Simulation summary

Th2SiS (R-3m); r2SCAN meta-GGA; heat of formation: -1.43 eV per atom
Mg-Pd compound Mg3Pd (P63/mmc); r2SCAN meta-GGA; heat of formation: -0.39 eV per atom
spiroffite-type Co2Te3O8; r²SCAN+U; heat of formation: -1.26 eV per atom; vs measured: formation enthalpy = -1514 kJ/mol (powder, 298.15 K, acid-solution calorimetry in 5 N HCl)
La-Pt-Ga compound LaPtGa3 (I-4m2); r2SCAN meta-GGA; heat of formation: -0.83 eV per atom
Ca-Sc-Bi compound CaScBi (P4/nmm); r2SCAN meta-GGA; heat of formation: -0.79 eV per atom
ScCuAs2O7 (C2); r2SCAN meta-GGA; heat of formation: -1.79 eV per atom
Pm2SiO4Se (Pbcm); r2SCAN meta-GGA; heat of formation: -3.29 eV per atom
potassium tantalum oxide (K3Ta7O19) (P63/m); r²SCAN+rVV10; heat of formation: -2.82 eV per atom
In2S3 (Imm2); HSE06 hybrid DFT; heat of formation: -0.65 eV per atom; vs measured: In2S3 (I41/amd): formation enthalpy = -360 kJ/mol (298 K, thermochemical tables)
strontium tin oxide (Sr2SnO4) (P42/ncm); HSE06 hybrid DFT; heat of formation: -2.44 eV per atom
GaCd2CuSe2S2 (Cm); r²SCAN+rVV10; heat of formation: -0.59 eV per atom
Sm-Mg-Tl compound SmMgTl (P-62m); r2SCAN meta-GGA; heat of formation: -0.47 eV per atom